In the lab, unstrained IrO2 (P42/mnm) shows a volume of 10.68 Å³/atom (diffraction). At the PET-MAD-S 1.6 (machine-learned potential) level, IrO2 [P42/mnm] (-2.4% uniaxial strain along [100]) shows a mean atomic volume of 10.6 Å³/atom.
At the PBEsol level, AgCu3As4S4 [Pm] (-3% biaxial strain in the (001) plane, other dimensions held) shows an electronic DOS in a window of about ±0.4 eV centered on the Fermi energy of 0.100 states/eV per atom, a total energy per atom referenced to zero strain of 20.31 meV atom⁻¹ and an average in-plane stress (σxx + σyy)/2 (tensile > 0) of -5.713 GPa.
When SiC (6H, P63mc) is measured, the band gap is 2.9 eV (300 K, indirect). At the HSE06@PBE level, carborundum [Pnnm] shows a calculated band-gap energy of 1.01 eV.
According to SevenNet-l3i5 (machine-learned potential), Ga5Al3N8 [Cm] (-1.5% uniaxial strain along [001]) has a total energy per atom referenced to zero strain of 2.111 meV atom⁻¹ and a stress along the uniaxial loading direction (positive for tension) of -3.966 GPa.
At the PBE level, BaHg [Pm-3m] (-1% biaxial strain in the (001) plane) shows an electronic DOS in a window of about ±0.2 eV centered on the Fermi energy of 0.718 states/eV per atom, an average band velocity magnitude at EF of 6.452 10⁵ m/s, a total energy per atom referenced to zero strain of 1.310 meV atom⁻¹ and an average in-plane stress (σxx + σyy)/2 (tensile > 0) of -0.482 GPa.
According to PBE, AuCu3Sn4 [P2/m] (+0.8% biaxial strain in the (001) plane) (remark: doubtful) has a total energy per atom referenced to zero strain of 0.270 meV atom⁻¹.
According to PBE, NbW2MoSe8 [Pmm2] (+1.5% biaxial strain in the (010) plane, other dimensions held) (remark: doubtful: the average over energy may be far from the value at the Fermi level itself, and can even change the other way) has an electronic DOS in a window of about ±0.4 eV centered on the Fermi energy of 0.252 states/eV per atom.
At the LDA level, GaAl2 [P-3m1] (+2.4% biaxial strain in the (0001) plane) (remark: doubtful) shows a total energy per atom referenced to zero strain of 3.710 meV atom⁻¹.